Calculated properties

r2SCAN predicts that rock-salt SnSb (-0.5% uniaxial strain along [001]) (remark: without LO-TO splitting) has a highest phonon wavenumber at q = 0 (without LO–TO splitting) of 81 cm⁻¹.
PET-OMAD-S (machine-learned potential) predicts that YGa2BN4 (space group Pm) (remark: without LO-TO splitting) has a highest phonon wavenumber at q = 0 (without LO–TO splitting) of 1009 cm⁻¹.
PET-OMAD-S (machine-learned potential) predicts that SnBiSbS4 (space group I-4m2, no. 119) (remark: without LO-TO splitting) has a highest phonon wavenumber at q = 0 (without LO–TO splitting) of 220 cm⁻¹.
PBE predicts that GaAlN2 (space group P3m1) (remark: without LO-TO splitting) has a highest phonon wavenumber at q = 0 (without LO–TO splitting) of 685 cm⁻¹.
PBEsol predicts that TmAs (space group Fm-3m, no. 225) (on the lattice of TmSb) (remark: without LO-TO splitting) has a highest phonon wavenumber at q = 0 (without LO–TO splitting) of 113 cm⁻¹.
PBE+D3(BJ) gives HfZrS2Se2 (space group P-3m1, no. 164) (+3% uniaxial strain along [1-100], other dimensions held) (remark: without LO-TO splitting) a highest phonon wavenumber at q = 0 (without LO–TO splitting) of 316 cm⁻¹.
r2SCAN predicts that HfRh3 (space group Pm-3m, no. 221) (remark: without LO-TO splitting) has a highest phonon wavenumber at q = 0 (without LO–TO splitting) of 208 cm⁻¹.
PBEsol gives PdAl4 (space group Ccce) (remark: without LO-TO splitting) a highest phonon wavenumber at q = 0 (without LO–TO splitting) of 354 cm⁻¹.
MACE-MPA-0 (machine-learned potential) predicts that cinnabar HgTe (at 1 GPa) (remark: without LO-TO splitting) has a highest phonon wavenumber at q = 0 (without LO–TO splitting) of 164 cm⁻¹. When HgTe (zinc blende, F-43m) is measured, the highest zone-centre phonon is 116 cm⁻¹ (film, 1.5 K, resonant Raman scattering).
PET-OMat-S (machine-learned potential) gives ZrNiSi2 (space group P4/mmm) (remark: without LO-TO splitting) a highest phonon wavenumber at q = 0 (without LO–TO splitting) of 356 cm⁻¹.
PBE predicts that Sr4Bi2O (space group I4/mmm, no. 139) (remark: without LO-TO splitting) has a highest phonon wavenumber at q = 0 (without LO–TO splitting) of 264 cm⁻¹.
PBE gives HgZnSeTe (space group R3m, no. 160) (+2% uniaxial strain along [11-20]) (remark: without LO-TO splitting) a highest phonon wavenumber at q = 0 (without LO–TO splitting) of 193 cm⁻¹.
SevenNet-l3i5 (machine-learned potential) gives SnOSe (space group P213, no. 198) (remark: without LO-TO splitting) a highest phonon wavenumber at q = 0 (without LO–TO splitting) of 364 cm⁻¹.
PET-OMat-S (machine-learned potential) gives In3GaAl2Sb6 (space group P3m1, no. 156) (remark: without LO-TO splitting) a highest phonon wavenumber at q = 0 (without LO–TO splitting) of 301 cm⁻¹.
PBEsol predicts that GaSb (+1.5% biaxial strain in the (110) plane, other dimensions held) (remark: without LO-TO splitting) has a highest phonon wavenumber at q = 0 (without LO–TO splitting) of 219 cm⁻¹. As measured, GaSb (F-43m) has a highest zone-centre phonon of 226 cm⁻¹ (by Raman scattering, on a bulk sample).
PET-OMAD-S (machine-learned potential) gives ZnC2Se2 (space group Pc, no. 7) (remark: without LO-TO splitting) a highest phonon wavenumber at q = 0 (without LO–TO splitting) of 963 cm⁻¹.
PET-OMat-S (machine-learned potential) gives Nb4TaC2N3 (space group P-6m2, no. 187) (remark: without LO-TO splitting) a highest phonon wavenumber at q = 0 (without LO–TO splitting) of 667 cm⁻¹.
PBE gives AuAgMg2 (space group Fm-3m, no. 225) (remark: without LO-TO splitting) a highest phonon wavenumber at q = 0 (without LO–TO splitting) of 241 cm⁻¹.
LDA predicts that BaFCl (space group F-43m, no. 216) (on the lattice of SrFCl) (remark: without LO-TO splitting) has a highest phonon wavenumber at q = 0 (without LO–TO splitting) of 288 cm⁻¹.
SevenNet-l3i5 (machine-learned potential) predicts that K3Ta2NbO9 (space group P4/mmm, no. 123) (+6.75% shear strain between [100] and [001]) (remark: without LO-TO splitting) has a highest phonon wavenumber at q = 0 (without LO–TO splitting) of 784 cm⁻¹.
PBEsol gives CdHgS2 (space group P-4m2, no. 115) (on the lattice of CdHgSe2) (remark: without LO-TO splitting) a highest phonon wavenumber at q = 0 (without LO–TO splitting) of 230 cm⁻¹.
WC gives RbLaS2 (space group R-3m, no. 166) (+1% biaxial strain in the (0001) plane) (remark: without LO-TO splitting) a highest phonon wavenumber at q = 0 (without LO–TO splitting) of 239 cm⁻¹.
PET-OMat-S (machine-learned potential) gives Zn4S2SeTe (space group P3m1) (remark: without LO-TO splitting) a highest phonon wavenumber at q = 0 (without LO–TO splitting) of 309 cm⁻¹.
PET-MAD-S 1.6+D3(BJ) (machine-learned potential) gives ZnSiN2 (space group R3m) (remark: without LO-TO splitting) a highest phonon wavenumber at q = 0 (without LO–TO splitting) of 1024 cm⁻¹.
PBE gives MgZnO2 (space group P-4m2, no. 115) (+1.5% biaxial strain in the (001) plane) (remark: without LO-TO splitting) a highest phonon wavenumber at q = 0 (without LO–TO splitting) of 515 cm⁻¹.
vdW-DF-cx predicts that InGaS2 (space group P-6m2, no. 187) (remark: without LO-TO splitting) has a highest phonon wavenumber at q = 0 (without LO–TO splitting) of 341 cm⁻¹.
MACE-MPA-0 (machine-learned potential) predicts that Ge3Si (space group P63mc, no. 186) (-1.6% biaxial strain in the (0001) plane) (remark: without LO-TO splitting) has a highest phonon wavenumber at q = 0 (without LO–TO splitting) of 352 cm⁻¹.
non-SCC DFTB (tight binding) gives orthorhombic tridymite (SiO2) (space group C2221, no. 20) (+1.6% uniaxial strain along [100], other dimensions held) (remark: without LO-TO splitting) a highest phonon wavenumber at q = 0 (without LO–TO splitting) of 1245 cm⁻¹. In the lab, unstrained SiO2 (rutile (stishovite), P42/mnm) shows a highest zone-centre phonon of 967 cm⁻¹ (Raman scattering).
rigid-ion Morse (force field) gives SnGeO4 (space group Cmmm, no. 65) (at 5 GPa) (remark: without LO-TO splitting) a highest phonon wavenumber at q = 0 (without LO–TO splitting) of 944 cm⁻¹.
GFN1-xTB (tight binding) gives In3AlPAs3 (space group P3m1) (remark: without LO-TO splitting) a highest phonon wavenumber at q = 0 (without LO–TO splitting) of 401 cm⁻¹.
PBEsol gives CuO (space group P42/mmc, no. 131) (remark: without LO-TO splitting) a highest phonon wavenumber at q = 0 (without LO–TO splitting) of 539 cm⁻¹. In experiments on CuO (monoclinic tenorite, C2/c), the highest zone-centre phonon is 633.5 cm⁻¹ (powder, in situ Raman).
PBE predicts that B2NP (space group R3m, no. 160) (+1% biaxial strain in the (0001) plane) (remark: without LO-TO splitting) has a highest phonon wavenumber at q = 0 (without LO–TO splitting) of 964 cm⁻¹.